DFT results

Within r²SCAN+D3(BJ)-ATM, NaAuF6 (R-3) (remark: without LO-TO splitting) is found to have a highest phonon wavenumber at q = 0 (without LO–TO splitting) of 627 cm^-1. Within DFT-r2SCAN, SrHfO3 (Cmcm) (-1.5% biaxial strain in the (001) plane) (remark: without LO-TO splitting) is found to have a highest phonon wavenumber at q = 0 (without LO–TO splitting) of 744 cm^-1. Within DFT-PBEsol, AlVO4 (F-43m) (+1% biaxial strain in the (001) plane) (remark: without LO-TO splitting) is found to have a highest phonon wavenumber at q = 0 (without LO–TO splitting) of 1009 cm^-1. Within DFT-PBEsol, Au1 In1 Sc1 (#216) (remark: without LO-TO splitting) is found to have a highest phonon wavenumber at q = 0 (without LO–TO splitting) of 196 cm^-1. Sc2CH2 (P-3m1) (+1% biaxial strain in the (0001) plane) was studied in DFT-r2SCAN (remark: without LO-TO splitting), where its highest phonon wavenumber at q = 0 (without LO–TO splitting) equals 1168 cm^-1. Fe2Al3Ga (C2) (+1% biaxial strain in the (001) plane) was studied in CHGNet 0.3.0 (machine-learned potential) (remark: without LO-TO splitting), where its highest phonon wavenumber at q = 0 (without LO–TO splitting) equals 392 cm^-1. Within EAM (force field), CuAl2-type Ta₂Ni (ε_biax = +3% in the (001) plane, all other strains zero) (remark: without LO-TO splitting) is found to have a highest phonon wavenumber at q = 0 (without LO–TO splitting) of 287 cm^-1. As4 Hf3 Rh4 Ti1 (#215) was studied in PET-OMat-S (machine-learned potential) (remark: without LO-TO splitting), where its highest phonon wavenumber at q = 0 (without LO–TO splitting) equals 252 cm^-1. As4 Ca3 Cd2 Cu2 (#164) ((112̄0) in-plane biaxial strain of -1.5%) was studied in DFT-PBEsol (remark: without LO-TO splitting), where its highest phonon wavenumber at q = 0 (without LO–TO splitting) equals 245 cm^-1. Within DFT-PBEsol, CsNbO3 (R3m) (remark: without LO-TO splitting) is found to have a highest phonon wavenumber at q = 0 (without LO–TO splitting) of 638 cm^-1. Co1 Ni2 Si3 Zr3 (#189) was studied in DFT-PBEsol (remark: without LO-TO splitting), where its highest phonon wavenumber at q = 0 (without LO–TO splitting) equals 334 cm^-1. Ba3 Ni1 O4 (#167) (uniaxial strain ε = -2.4% along [112̄0]) was studied in DFT-PBEsol (remark: without LO-TO splitting), where its highest phonon wavenumber at q = 0 (without LO–TO splitting) equals 618 cm^-1. Co4 Fe1 Mn3 (#229) was studied in DFT-PBEsol (remark: without LO-TO splitting), where its highest phonon wavenumber at q = 0 (without LO–TO splitting) equals 321 cm^-1. Within DFT-PBEsol, VFeO3 (R3) (remark: without LO-TO splitting) is found to have a highest phonon wavenumber at q = 0 (without LO–TO splitting) of 563 cm^-1. N1 Pt1 Ti3 (#221) (at the lattice parameters of Cr₃PtN) was studied in DFT-r2SCAN (remark: without LO-TO splitting), where its highest phonon wavenumber at q = 0 (without LO–TO splitting) equals 927 cm^-1. K2CaZnF6 (Fm-3m) was studied in PET-MAD-S 1.6 (machine-learned potential) (remark: without LO-TO splitting), where its highest phonon wavenumber at q = 0 (without LO–TO splitting) equals 513 cm^-1. Within DFT-PBEsol, Br5 Cs1 Mg1 Rb2 (#71) ((100) in-plane biaxial strain of +0.75%) (remark: without LO-TO splitting) is found to have a highest phonon wavenumber at q = 0 (without LO–TO splitting) of 247 cm^-1. Within DFT-r2SCAN, As2 Rh2 Sr1 (#139) (uniaxial strain ε = +2.4% along [001]) (remark: without LO-TO splitting) is found to have a highest phonon wavenumber at q = 0 (without LO–TO splitting) of 249 cm^-1. When unstrained Si (4-layer polytype, P63/mmc) is measured, the highest zone-centre phonon is 516 cm⁻¹ (powder, Raman at room temperature). Within PET-MAD-S 1.6 (machine-learned potential), hexagonal diamond silicon (#194) (+4.5% shear, axes [11̄00] and [0001]) (remark: without LO-TO splitting) is found to have a highest phonon wavenumber at q = 0 (without LO–TO splitting) of 508 cm^-1. In experiments on unstrained SiP (Cmc21), the highest zone-centre phonon is 554 cm⁻¹ (polarised Raman). Within rVV10, SiP (C2/m) (+3% uniaxial strain along [010], other dimensions held) (remark: without LO-TO splitting) is found to have a highest phonon wavenumber at q = 0 (without LO–TO splitting) of 517 cm^-1. Within DFT-r2SCAN, Ti2SiSn (I-4m2) (on the lattice of Ti2AlSn) (remark: without LO-TO splitting) is found to have a highest phonon wavenumber at q = 0 (without LO–TO splitting) of 277 cm^-1. Ag1 Cd1 Li1 S4 Si1 (#82) was studied in MACE-MPA-0 (machine-learned potential) (remark: without LO-TO splitting), where its highest phonon wavenumber at q = 0 (without LO–TO splitting) equals 471 cm^-1. Br2 Cs1 In1 (#166) ((0001) in-plane biaxial strain of +2.25%) was studied in DFT-r2SCAN (remark: without LO-TO splitting), where its highest phonon wavenumber at q = 0 (without LO–TO splitting) equals 83 cm^-1. Within PET-MAD-S 1.6 (machine-learned potential), Hg5 S1 Se3 Te1 (#160) (remark: without LO-TO splitting) is found to have a highest phonon wavenumber at q = 0 (without LO–TO splitting) of 248 cm^-1. NaBa4CuC2O10 (I-42m) (at 12 GPa) was studied in DFT-r2SCAN (remark: without LO-TO splitting), where its highest phonon wavenumber at q = 0 (without LO–TO splitting) equals 1495 cm^-1. As2 Ba2 O1 Pb2 (#139) was studied in DFT-r2SCAN (remark: without LO-TO splitting), where its highest phonon wavenumber at q = 0 (without LO–TO splitting) equals 208 cm^-1. Cu2 Ge1 S2 Te1 (#44) (uniaxial strain ε = -2% along [010]) was studied in DFT-r2SCAN (remark: without LO-TO splitting), where its highest phonon wavenumber at q = 0 (without LO–TO splitting) equals 382 cm^-1. Ga2 Mg1 Ni2 Y1 (#164) was studied in PET-OMat-S (machine-learned potential) (remark: without LO-TO splitting), where its highest phonon wavenumber at q = 0 (without LO–TO splitting) equals 279 cm^-1. Ca3 O1 Si1 (#74) (uniaxial strain ε = -3.6% along [010]) was studied in DFT-PBEsol (remark: without LO-TO splitting), where its highest phonon wavenumber at q = 0 (without LO–TO splitting) equals 459 cm^-1. Bi1 Hf1 Ti2 (#123) (at the lattice parameters of Ti₂TaBi) was studied in DFT-PBEsol (remark: without LO-TO splitting), where its highest phonon wavenumber at q = 0 (without LO–TO splitting) equals 234 cm^-1. Ge1 Sn3 V4 (#215) was studied in DFT-HSE06 (remark: not the ground state; without LO-TO splitting), where its highest phonon wavenumber at q = 0 (without LO–TO splitting) equals 240 cm^-1. D022 VNi3 (I4/mmm) (+1.5% biaxial strain in the (001) plane) was studied in DFT-r2SCAN (remark: without LO-TO splitting), where its highest phonon wavenumber at q = 0 (without LO–TO splitting) equals 266 cm^-1.